Q: What does GGA-PBE give for Heusler Rh2MnGe?
A: The wavenumber of the lowest-lying optical phonon at the Brillouin zone centre (negative if imaginary) is 159.4 cm^-1.

Task: estimate the GGA-PBE result for rhombohedral Ga4Ni3Pt (R3) ((0001) in-plane biaxial strain of +1%).
Answer: (0001) out-of-plane strain -0.997 %

Task: estimate the GGA-PBEsol result for hexagonal YTe (P-6m2).
Answer: atomic volume 28.3 Å³/atom
Experimentally, YTe (Fm-3m) has a volume of 28.57 Å³/atom (diffraction).

Task: estimate the WC result for tetragonal Ti2SiN4 (I-42d) (remark: doubtful: it includes the strain energy of another functional's geometry).
Answer: enthalpy of formation -1.49 eV/atom

Q: What does GGA-PBEsol give for cubic InY3O (Pm-3m)?
A: The density is 6.283 g/cc, the average distance from each atom to its closest neighbor is 2.555 Å, the cell parameter a is 4.719 Å and the avg. NN distance at the Y site (2 neighbors) is 2.359 Å.

Task: estimate the HSE06@PBE result for Cd2SiO4 (I-42d).
Answer: calculated min. direct gap 3.062 eV

Task: estimate the GGA-PBEsol result for tetragonal Zn4SeTe3 (P-4m2) (remark: without LO-TO splitting).
Answer: ω_max(Γ) 209 cm^-1

Task: estimate the GGA-PBEsol result for rhombohedral TiCrCN (R3m) (same cell size and shape as VTiCN) (remark: doubtful).
Answer: net spin moment 0.43 μ_B/atom

Task: estimate the GGA-PBE result for tetragonal HgKRbO2 (I4mm).
Answer: atomic volume 24.4 Å³/atom

Task: estimate the GGA-PBEsol result for rhombohedral ScInO3 (R32).
Answer: atomic volume 12.3 Å³/atom

Q: What does GGA-PBEsol give for Co2NiCu (Pmm2) (-2.4% biaxial strain in the (001) plane)?
A: The mean density of states in a window of roughly ±0.2 eV centred on EF is 1.046 states/eV per atom, the average band velocity magnitude at EF is 2.521 10⁵ m/s, the spin polarization P close to the Fermi level is -69.25 %, the maximum atom-resolved spin moment is 1.577 μ_B, the strain energy Es is 14.62 meV per atom and the half-trace of the in-plane stress tensor (compression negative) is -9.191 GPa.

Q: What does DFT-LDA give for tetragonal MnSrSO2 (P4/mmm) (remark: not the ground state)?
A: The mean density of states in a window of roughly ±0.2 eV centred on EF is 0.549 states/eV per atom, the spin polarization P close to the Fermi level is 73.95 % and the maximum atom-resolved spin moment is 2.573 μ_B.

Task: estimate the rev-vdW-DF2 result for MnNbS4 (Amm2) (+2.4% biaxial strain in the (100) plane, other dimensions held).
Answer: maximum atom-resolved spin moment 2.567 μ_B and half-trace of the in-plane stress tensor (compression negative) 3.926 GPa

Task: estimate the DFT-LDA result for orthorhombic Sn2GeSiN4 (Pmc2_1).
Answer: electron effective mass m* 0.29 mₑ

Task: estimate the optB88-vdW result for orthorhombic GaAuSTe (Fmmm).
Answer: atomic volume 23.7 Å³/atom

Task: estimate the GGA-PBEsol result for trigonal Mo3WHf2N6 (P3m1).
Answer: mean density of states in a window of roughly ±0.4 eV centred on EF 0.352 states/eV per atom